Calculated properties

Calculations on LuScO3 (P3m1) with hybrid DFT (HSE06) yield a calculated electronic band gap of 5.38 eV.
With DFT (r2SCAN), we obtain for Y2SiGeO7 (Cm, no. 8) (uniaxially strained by -2% along [010]) a conduction-band effective mass of 0.49 m₀.
With DFT-PBE, we obtain for LaLuAl2O6 (P-3m1, no. 164) a crystal density of 6.141 g/cm^3, an average nearest-neighbor distance of 1.952 Å, a lattice parameter a of 3.559 Å, a c of 11.43 Å and an avg. NN distance at the Lu site (6 neighbors) of 2.256 Å.
Calculations on TaSiC2 (P3m1, no. 156) with DFT-PBE yield a lattice parameter a of 3.221 Å, a c of 11.02 Å, a crystal density of 7.817 g/cm^3, an average nearest-neighbor distance of 1.976 Å, a min. Ta–1NN distance of 2.032 Å and a maximum distance from Ta to its first-shell neighbors of 2.181 Å.
Calculations on La2Pd3IrSi4 (P4mm, no. 99) with PET-MAD-S 1.6 (machine-learned potential) yield a lowest zone-center optical phonon frequency (negative if imaginary) of 69.75 cm^-1.
With PBE+D3(BJ), we obtain for SnSTe (R3m) (on the lattice of WSTe) a DOS within ~0.2 eV of EF of 0.541 states/eV per atom and an average vF of 8.351 10⁵ m/s.
With DFT (r2SCAN), we obtain for CdZnS2 (P-6m2) (on the lattice of HgZnS2) a calculated electronic band gap of 1.49 eV.
Calculations on SiAl2 (P-3m1, no. 164) with SevenNet-l3i5 (machine-learned potential) yield an atomic volume of 15.7 Å^3/atom.
Calculations on In2Ga3AlN6 (P3m1, no. 156) with DFT (r2SCAN) yield a Debye temperature ΘD from the average sound velocity of 534.8 K.
Calculations on CaMnPb2 (I-4m2, no. 119) (biaxially strained by +1% in the (001) plane) with DFT-PBE yield a lattice parameter a of 4.598 Å, a c of 20.56 Å, a crystal density of 7.784 g/cm^3, an average nearest-neighbor distance of 3.072 Å, a min. Pb–1NN distance of 2.850 Å and a maximum distance from Pb to its first-shell neighbors of 3.549 Å.
With DFT-PBEsol, we obtain for CuZn (R-3m, no. 166) (biaxially strained by +1.5% in the (0001) plane) (remark: doubtful) an E_strained − E_unstrained of 4.349 meV per atom.
Calculations on Lu4Ti3O12 (R-3, no. 148) with DFT-PBE yield a conduction-band effective mass of 1.46 m₀.
With revPBE, we obtain for a sheet of VReS4 a calculated lowest direct bandgap of 1.329 eV.
With MACE-MPA-0 (machine-learned potential), we obtain for SrPbRu2O6 (I-42m, no. 121) (biaxially strained by +1.6% in the (100) plane) an atomic volume of 12.9 Å^3/atom.
Calculations on ordered In0.5Ga0.25Al0.25As0.5P0.5 (Pmm2, no. 25) with DFT (r2SCAN) yield a conduction-band effective mass of 0.12 m₀.
With DFT (LDA), we obtain for MoSiC2 (P3m1, no. 156) a DOS within ~0.2 eV of EF of 0.441 states/eV per atom.
With SevenNet-0 (machine-learned potential), we obtain for Sc2V (P-6m2, no. 187) an atomic volume of 20.3 Å^3/atom.
Calculations on SnPbO2 (Cmc2_1, no. 36) (biaxially strained by +1.5% in the (001) plane) with rev-vdW-DF2 yield an atomic volume of 18.5 Å^3/atom.
With DFT-PBE, we obtain for MgCl2 (I-42d, no. 122) an atomic volume of 33.1 Å^3/atom. Experimentally, MgCl2 (P-3m1) has a volume of 22.68 Å³/atom (diffraction).
Calculations on cubic perovskite BaRuO3 (uniaxial ε_[111] = +2%, ε⊥ = 0) with revPBE yield a calculated electronic band gap of 0.00 eV.
With LAK, we obtain for VTiSi2 (Cmmm) (remark: doubtful: it includes the strain energy of another functional's geometry) a heat of formation of -0.34 eV per atom.
With PBE+U, we obtain for Li4NiTeO6 (C2) a net magnetization of 0.17 Bohr magnetons per atom.
With PET-OMat-S (machine-learned potential), we obtain for ZrTiInC (P-6m2, no. 187) an atomic volume of 16.9 Å^3/atom.
With revTPSS, we obtain for MnPtSn (P4_2/mmc, no. 131) (remark: doubtful: it includes the strain energy of another functional's geometry) a heat of formation of -0.24 eV per atom.